MgS2 (Pa-3) was studied in DFT (PBEsol), where its lowest optical phonon at the zone centre (negative if imaginary) equals 113.4 cm⁻¹, its mean lattice thermal conductivity at 300 K equals 9.938 W/(m K) and its mean lattice thermal conductivity at 300 K with a single isotope of each element equals 10.14 W/(m K). CsRb2P (Fm-3m) was studied in PET-OMat-S (machine-learned potential) (remark: without LO-TO splitting), where its highest zone-center phonon equals 94 cm⁻¹. monoclinic NiAgCu3Al2 (Cm) was studied in DFT (PBEsol), where its volume equals 12.7 Å³ per atom. tetragonal MgMoRh2 (P4/mmm) was studied in hybrid DFT (HSE06) (remark: doubtful), where its mean Fermi velocity equals 6.185 10⁵ m/s. Within DFT (PBEsol), cubic B4Sb3As (P-43m) is found to have a highest zone-centre vibration of the computed cell of 659.6 cm⁻¹ and an energy of mixing from BAs and BSb in the F-43m structure of 42.37 meV/atom. monoclinic MgPbCdCuTe4 (P2/m) was studied in DFT (r2SCAN), where its volume equals 28.7 Å³ per atom. Within hybrid DFT (HSE06), KIrSe2 (R-3m) is found to have an electron effective mass of 0.32 electron masses. Co6In2CN (Fm-3m) was studied in HSE12s, where its largest spin moment on one atom equals 1.595 μB. Within hybrid DFT (HSE06), monoclinic K2SrCdNiS4 (Cm) (remark: doubtful: it includes the strain energy of another functional's geometry) is found to have a formation energy of -1.22 eV per atom. PtPd2Cd (P4/mmm) was studied in hybrid DFT (HSE06) (remark: doubtful), where its mean Fermi velocity equals 6.591 10⁵ m/s. tetragonal YZr2Rh3 (P4/mmm) was studied in DFT (r2SCAN), where its density equals 8.629 g/cm³, its mean distance to the nearest neighbour equals 2.824 Å, its lattice constant a equals 3.283 Å, its lattice constant c equals 10.35 Å and its mean distance from the Zr site to its 8 nearest neighbours equals 2.809 Å. Within r2SCAN+SOC, hexagonal ordered Zr0.5Ti0.5B2 (P6/mmm) (1 + 1 superlattice) is found to have a density of states within about 0.4 eV of the Fermi level of 0.126 states/eV per atom, a Drude plasma energy (mean over directions) of 4.044 eV, a Drude plasma energy (in the basal plane) of 4.210 eV, a Drude plasma energy (along c) of 3.689 eV, a resistivity times mean free path, ρλ (mean over directions) of 22.94 10⁻¹⁶ Ω m² and a resistivity times mean free path, ρλ (in the basal plane) of 20.56 10⁻¹⁶ Ω m². monoclinic Pb3Sn2CdTe6 (C2/m) was studied in DFT (PBEsol), where its formation energy equals -0.32 eV per atom. orthorhombic ScInO3 (Pna21) was studied in r2SCAN+D3(BJ)-ATM, where its static dielectric constant equals 17.5. Within DFT (PBEsol), rhombohedral copper indium telluride (R3m) is found to have a formation energy of -0.18 eV per atom. Experiment gives CuInTe2 (I-42d) a formation enthalpy of -0.2775 eV/atom. Within PBEsol+SOC, magnetite (Fe3O4) (Fd-3m) (+3% uniaxial strain along [001]) is found to have a calculated band gap of 0.00 eV. tetragonal Ag2AlGaS4 (I-4) was studied in B3LYP, where its calculated band gap equals 3.04 eV. cubic Sc4NO3 (Pm-3m) was studied in optB86b-vdW, where its formation energy equals -2.98 eV per atom. Within DFT (LDA), orthorhombic WRuPtPd (Pmmm) (remark: doubtful: it includes the strain energy of another functional's geometry) is found to have a formation energy of -0.05 eV per atom. cubic TiTaNb2 (Fm-3m) was studied in PET-OMAD-S (machine-learned potential), where its formation energy equals 0.02 eV per atom. Within rev-vdW-DF2, monoclinic AuAsS2 (Pm) is found to have a lowest optical phonon at the zone centre (negative if imaginary) of 65.14 cm⁻¹. Within GW (G₀W₀@r2SCAN), Ga4AlAs2P3 (Imm2) is found to have a calculated band gap of 2.09 eV. Within OFR2, NbRhSn (F-43m) (+0.75% uniaxial strain along [111]) is found to have a volume of 19.3 Å³ per atom. When unstrained NbRhSn (F-43m) is measured, the volume is 19.21 Å³/atom (diffraction). Within DFT (PBEsol), rhombohedral Cu2InSbO6 (R3) is found to have a volume of 11.2 Å³ per atom.